Simulation summary

Task: estimate the HSE06 hybrid DFT result for AgB<sub>3</sub>O<sub>5</sub> in Pna2<sub>1</sub>.
Answer: computed E<sub>g</sub> (direct) 4.46 eV, computed band gap with SOC 4.42 eV, ρ 3.93 g cm⁻³ and energy relative to competing phases 0 meV per atom

Task: estimate the HSE06 hybrid DFT result for potassium trimolybdate (K<sub>2</sub>Mo<sub>3</sub>O<sub>10</sub>) in Pnma.
Answer: computed E<sub>g</sub> (direct) 4.37 eV

In the lab, GaAs (sphalerite, F-43m) shows a band gap of 1.43 eV (at Γ). In the lab, GaAs (zincblende, F-43m) shows a band gap of 1.42 eV (300 K, spectroscopic ellipsometry).
Q: What does HSE06 hybrid DFT give for GaAs in Pnma?
A: The computed E<sub>g</sub> (direct) is 0.88 eV and the computed band gap with SOC is 0.85 eV.

Q: What does HSE06 hybrid DFT give for Sr2CaZnGaAsO4 in P21/m?
A: The computed E<sub>g</sub> (direct) is 1.02 eV and the computed band gap with SOC is 0.94 eV.

Task: estimate the HSE06 hybrid DFT result for K<sub>2</sub>MgSn in Cmcm.
Answer: computed E<sub>g</sub> (direct) 0.25 eV and computed band gap with SOC 0.14 eV

Task: estimate the r2SCANh result for Sr3Ge2Sb4 in Pc.
Answer: computed E<sub>g</sub> (direct) 1.27 eV, ρ 4.97 g cm⁻³ and energy relative to competing phases 26 meV per atom

In experiments on Ba2In2O5 (Ima2), the optical gap is 2.94 eV (at an unstated temperature, by diffuse reflectance spectroscopy, on a polycrystal).
Q: What does r2SCANh give for barium indate (Ba<sub>2</sub>In<sub>2</sub>O<sub>5</sub>) in Ima2?
A: The computed E<sub>g</sub> (direct) is 2.13 eV, the ρ is 6.38 g cm⁻³ and the energy relative to competing phases is 0 meV per atom.

Task: estimate the HSE06 hybrid DFT result for MgZnGaS3Cl in Pc.
Answer: computed E<sub>g</sub> (direct) 2.74 eV

Q: What does HSE06 hybrid DFT give for Sr<sub>5</sub>Ir<sub>2</sub>O<sub>9</sub> in P321?
A: The computed E<sub>g</sub> (direct) is 1.47 eV.

Q: What does r2SCANh give for LiSiSe<sub>2</sub> in P-1?
A: The computed E<sub>g</sub> (direct) is 2.76 eV, the computed band gap with SOC is 2.64 eV, the ρ is 3.52 g cm⁻³ and the energy relative to competing phases is 7 meV per atom.

Q: What does HSE06 hybrid DFT give for ZrRuPo in F-43m?
A: The computed E<sub>g</sub> (direct) is 0.49 eV.

In the lab, MgSe (zinc blende, F-43m) shows a band gap of 4.05 eV (300 K). In the lab, MgSe (zincblende, F-43m) shows a band gap of 4.0 eV.
Task: estimate the HSE06 hybrid DFT result for magnesium selenide (MgSe) in Pa-3.
Answer: computed E<sub>g</sub> (direct) 2.68 eV and computed band gap with SOC 2.57 eV

Task: estimate the HSE06 hybrid DFT result for Dion–Jacobson layered perovskite CsBa<sub>2</sub>Ta<sub>3</sub>O<sub>10</sub>.
Answer: computed E<sub>g</sub> (direct) 3.75 eV

Task: estimate the HSE06 hybrid DFT result for Na<sub>2</sub>SrO<sub>2</sub> in P-3m1.
Answer: computed E<sub>g</sub> (direct) 4.34 eV

Task: estimate the HSE06 hybrid DFT result for NaBa2AgTe2F2 in P-4m2.
Answer: computed E<sub>g</sub> (direct) 2.76 eV and ρ 5.52 g cm⁻³

Q: What does HSE06 hybrid DFT give for ZnMoN<sub>2</sub> in P6<sub>3</sub>/mmc?
A: The computed E<sub>g</sub> (direct) is 2.28 eV and the computed band gap with SOC is 1.25 eV.

Task: estimate the r2SCAN+U result for Pb<sub>2</sub>ThO<sub>4</sub> in R-3m.
Answer: computed E<sub>g</sub> (direct) 2.89 eV

Q: What does HSE06 hybrid DFT give for GeSi<sub>4</sub>C<sub>5</sub> in I-4?
A: The computed E<sub>g</sub> (direct) is 2.92 eV.

In experiments on Al0.8In0.2N (alloy, P63mc), the band gap is 4.44 eV (film, in the basal plane, 300 K, spectroscopic ellipsometry) and the band gap is 4.24 eV (film, along c, 300 K, spectroscopic ellipsometry).
Q: What does HSEsol give for InAl<sub>4</sub>N<sub>5</sub> in Cmc2<sub>1</sub>?
A: The computed E<sub>g</sub> (direct) is 4.23 eV, the computed band gap with SOC is 4.23 eV, the ρ is 4.39 g cm⁻³ and the energy relative to competing phases is 21 meV per atom.

Task: estimate the HSE06 hybrid DFT result for Ra<sub>2</sub>RuH<sub>6</sub> in Fm-3m.
Answer: computed E<sub>g</sub> (direct) 3.40 eV

Q: What does r2SCAN meta-GGA give for RbBa<sub>2</sub>AgHg<sub>2</sub>Se<sub>2</sub>S<sub>2</sub>F<sub>2</sub> in C2/m?
A: The computed E<sub>g</sub> (direct) is 0.98 eV.

Q: What does HSE06 hybrid DFT give for HgAl2S4 in I-42m?
A: The computed E<sub>g</sub> (direct) is 3.13 eV.

Q: What does HSE06 hybrid DFT give for half-Heusler NbIrSn?
A: The computed E<sub>g</sub> (direct) is 1.80 eV.

Task: estimate the HSE06 hybrid DFT result for Co<sub>2</sub>ZrO<sub>6</sub> in Pbcn.
Answer: computed E<sub>g</sub> (direct) 1.10 eV

Task: estimate the HSE06 hybrid DFT result for La<sub>5</sub>Sc<sub>3</sub>O<sub>12</sub> in P-1.
Answer: computed E<sub>g</sub> (direct) 5.70 eV, computed band gap with SOC 5.60 eV, ρ 5.93 g cm⁻³ and energy relative to competing phases 70 meV per atom

Task: estimate the r2SCAN+rVV10 result for Li2Ba2AgAsTe2 in P63/mmc.
Answer: computed E<sub>g</sub> (direct) 1.03 eV

Q: What does HSE06 hybrid DFT give for Ba<sub>4</sub>Pt<sub>2</sub>HfTiO<sub>12</sub> in P-3m1?
A: The computed E<sub>g</sub> (direct) is 3.66 eV and the computed band gap with SOC is 3.42 eV.

Q: What does HSE06+D3 give for WMo<sub>2</sub>S<sub>14</sub> in C2?
A: The computed E<sub>g</sub> (direct) is 2.35 eV and the ρ is 3.58 g cm⁻³.

Task: estimate the HSE06+D3 result for RbBiS<sub>2</sub> in R-3m.
Answer: computed E<sub>g</sub> (direct) 2.47 eV and ρ 5.48 g cm⁻³

Q: What does HSE06 hybrid DFT give for SrSnSe<sub>2</sub> in Fd-3m?
A: The computed E<sub>g</sub> (direct) is 2.04 eV and the computed band gap with SOC is 1.99 eV.

Task: estimate the HSE06 hybrid DFT result for SrCaAgIO<sub>6</sub> in P2<sub>1</sub>.
Answer: computed E<sub>g</sub> (direct) 2.85 eV, computed band gap with SOC 2.83 eV, ρ 5.45 g cm⁻³ and energy relative to competing phases 0 meV per atom

Q: What does HSE06 hybrid DFT give for Ga<sub>2</sub>GeS<sub>2</sub> in P-3m1?
A: The computed E<sub>g</sub> (direct) is 0.67 eV and the computed band gap with SOC is 0.56 eV.